Within DFT-PBEsol, rhombohedral Si₂CGe in R3m (+4.5% (0001) biaxial strain) is found to have a computed band gap of 0.00 eV.
Within HSEsol, orthorhombic Pb₂TiSnO₆ in Pmm2 (under 8 GPa) is found to have a computed band gap of 3.64 eV.
delta-tungsten mononitride in P6̄m2 (lattice parameters set to WC values) was studied in WC+SOC, where its computed band gap equals 0.00 eV.
tausonite (strontium titanate) (-1% (001) biaxial strain) was studied in DFT-PBEsol, where its computed band gap equals 1.76 eV. As measured, unstrained SrTiO3 (Pm-3m) has a band gap of 3.2 eV (bulk).
Ti2P2As3Cl3 in Cm was studied in rVV10, where its computed band gap equals 0.00 eV.
Within PBEsol+D3(BJ), hexagonal sodium sulfide in P6₃/mmc is found to have a computed band gap of 1.92 eV.
hexagonal AlB₅N₆ in P6̄2m (uniaxial [11̄00] strain of -4.5%) was studied in GFN1-xTB (tight binding), where its computed band gap equals 2.00 eV.
CdInGaS4 in P222 (on the lattice of CdInGaSe4) was studied in hybrid DFT (HSE06), where its computed band gap equals 2.15 eV. Experiment gives unstrained CdInGaS4 (phase not stated) a band gap of 2.58 eV (single crystal, 20 K, indirect, optical absorption edge).
orthorhombic PtCo₅Si₃ in Amm2 was studied in DFT (LDA), where its computed band gap equals 0.00 eV.
Within HSE06@PBE, InGaN2 in P3m1 (+1% uniaxial strain along [0001]) is found to have a computed band gap of 1.20 eV. As measured, In0.5Ga0.5N (alloy, wurtzite, P63mc) has a band gap of 1.75 eV (film, 295 K, optical absorption).
orthorhombic ordered Ba₀.₅Ca₀.₅TiO₃ in Imm2 (lattice parameters set to BaSrTi₂O₆ values) was studied in DFT (r2SCAN), where its computed band gap equals 2.69 eV.
Ba3C in P63/mcm (+1% biaxial strain in the (0001) plane, other dimensions held) was studied in RPBE, where its computed band gap equals 0.00 eV.
Within PBE+D3(BJ), InGaBiBr in P63mc (on the lattice of InGaBiCl) is found to have a computed band gap of 0.17 eV.
high-temperature clinoenstatite (MgSiO3) in C2/c was studied in HSE06@PBE, where its computed band gap equals 6.30 eV. In experiments on MgSiO3 (enstatite, Pbca), the band gap is 8.8 eV (300 K, normal-incidence specular reflectance).
orthorhombic ordered Ge₀.₈Si₀.₂ in Imma (-1% (010) biaxial strain) was studied in mBJ, where its computed band gap equals 0.88 eV. Experimentally, unstrained Ge0.8Si0.2 (diamond, random alloy, Fd-3m) has a band gap of 0.85 eV (300 K).
Within DFT-PBEsol, tetragonal LiNaO in P4/nmm (-0.8% (001) biaxial strain) is found to have a computed band gap of 3.41 eV.
A 2D sheet of ordered Sn₀.₅Ge₀.₅Se (uniaxially strained by +1% along a shortest lattice vector) was studied in hybrid DFT (HSE06) (remark: doubtful: the k-points may have missed a band edge, or a crossing of bands), where its computed band gap equals 1.61 eV.
Within HSE06@PBE, β-tridymite SiO2 in P63/mmc (+0.8% biaxial strain in the (10-10) plane) is found to have a computed band gap of 7.15 eV. Experiment gives unstrained SiO2 (amorphous, fused silica) a band gap of 9.0 eV (298 K).
Within r2SCAN+rVV10, orthorhombic tungsten triselenide in Pbca (remark: doubtful: it relaxed to a cell whose proportions differ from the given one's by over 8%) is found to have a computed band gap of 0.45 eV.
orthorhombic K₂OsCl₄Br₂ in Imm2 was studied in revTPSS, where its computed band gap equals 0.00 eV.
Within DFT-PBE, Ga3AlN4 in Pm is found to have a computed band gap of 2.22 eV. In experiments on Al0.25Ga0.75N (alloy, amorphous), the optical gap is 4.1 eV (film, from transmission cutoff near 300 nm, UV-visible transmission).
tetragonal scandium niobate in P4̄m2 was studied in GW (G₀W₀@PBE), where its computed band gap equals 3.02 eV. As measured, ScNbO4 (monoclinic wolframite-type, P2/c) has a band gap of 4.8 eV (powder, UV-vis diffuse reflectance).
Within GW (G₀W₀@PBE), trigonal lanthanum scandate in P3m1 is found to have a computed band gap of 5.27 eV. As measured, LaScO3 (Pnma) has a band gap of 6.0 eV (onset of optical conductivity).
Within DFT-PBE, trigonal PbCd₂SSe₂ in P3̄m1 (+2.4% (0001) biaxial strain) is found to have a computed band gap of 0.28 eV.